Simulation summary

At the GGA-PBEsol level, ordered Sn1.5Ge0.5SiN4 in Pm, no. 6 ((001)-plane biaxial strain: -2.4%) shows an effective mass of electrons of 0.25 m₀.
At the GGA-PBEsol level, La2YCu3O6 in C2/m, no. 12 (keeping the YIn2Cu3O6 lattice) shows an average nearest-neighbor distance of 1.874 angstrom and a mean distance between the lanthanum site and the 6 closest atoms of 2.295 angstrom.
At the HSEsol level, ScGaS3 in P3m1, no. 156 shows a calculated lowest direct bandgap of 2.270 eV.
At the PBE+D3(BJ) level, GaBAsSb in R3m shows a polycrystalline shear wave velocity of 3.169 km/s and a Debye temperature from elastic wave velocities of 380.3 K.
At the r²SCAN level, GdRuNiSi2 in I-4m2 (+1.5% uniaxial strain along [001]) shows a magnetic moment of 1.45 μ_B/atom.
At the GGA-PBEsol level, GeTi2O6 in C222, no. 21 (remark: doubtful) shows an effective mass of electrons of 1.57 m₀.
According to GGA-PBE, face-centered cubic Pt has a V/N of 15.6 Å^3/atom. As measured, it has a volume of 15.09 Å³/atom (diffraction).
At the GGA-PBE level, a sheet of ZrMoSe4 (uniaxial ΔL/L0 = +2% along the in-plane direction orthogonal to a shortest lattice vector) shows a DOS near EF (about ±0.2 eV) of 0.525 states/eV per atom.
According to PET-MAD-S 1.6 (machine-learned potential), BAl6PAs6 in Imm2, no. 44 has a V/N of 21.2 Å^3/atom.
According to WC, perovskite KMgF3 in Pm-3m, no. 221 (+3% (001) biaxial strain, out-of-plane dimension fixed) has a calculated band-gap energy of 6.77 eV.
At the PW91 level, ordered Ba0.5Sr0.5ZrO3 in Amm2, no. 38 (remark: doubtful: it includes the strain energy of another functional's geometry) shows a heat of formation of -3.45 eV atom⁻¹.
At the GGA-PBE level, ordered AgNaCl1.5Br0.5 in Pmm2, no. 25 ((001)-plane biaxial strain: +2.4%) shows a V/N of 24.1 Å^3/atom.
According to PET-OMat-S (machine-learned potential), PtLi in Pm-3m, no. 221 has a V/N of 12.8 Å^3/atom. When PtLi (P-6m2) is measured, the volume is 13.62 Å³/atom (diffraction).
At the MACE-MPA-0 (machine-learned potential) level, Sn3SrNb2O9 in P-3m1, no. 164 shows a V/N of 16.4 Å^3/atom.
At the WC level, HfTiCr2N4 in P2/m shows a magnetic moment of 0.51 μ_B/atom.
At the GGA-PBEsol level, AlNbRu6 in P4/mmm (+2.4% biaxial strain in the (001) plane) shows a V/N of 14.1 Å^3/atom.
According to PBEsol+U, rutile TiO2 in P42/mnm (at 4.5 GPa) has a V/N of 10.5 Å^3/atom. In experiments on TiO2 (P42/mnm) at ambient pressure, the volume is 10.40 Å³/atom (diffraction).
At the WC level, InBP2 in P-4m2, no. 115 ((001)-plane biaxial strain: +4.5%) shows a DOS near EF (about ±0.2 eV) of 0.079 states/eV per atom.
According to GFN1-xTB (tight binding), Ti5HfCN5 in P3m1, no. 156 has a V/N of 9.5 Å^3/atom.
At the HSE level, ordered In0.75Al0.25P0.5Sb0.5 in R3m, no. 160 shows a calculated band-gap energy of 0.00 eV.
According to GGA-PBE, c-HfO2 has a calculated lowest direct bandgap of 3.846 eV. In experiments on HfO2 (phase not stated), the smallest direct gap is 5.9 eV.
At the LDA level, SnAs2O7 in P21/c, no. 14 shows a crystallographic density Dx of 4.944 g/cm3, an average nearest-neighbor distance of 1.764 angstrom, an a of 6.279 angstrom, a cell parameter along the b axis of 9.002 angstrom, a unit cell dimension c of 9.108 angstrom and a conventional-cell β of 96.79 °.
At the optB86b-vdW level, MnCoAsBr in P3m1, no. 156 (at 4 gigapascals) shows a magnetic moment of 0.61 μ_B/atom.
According to HSE, Se in P3121 has a calculated lowest direct bandgap of 1.180 eV. When Se (P3121) is measured, the smallest direct gap is 1.95 eV (at an unstated temperature).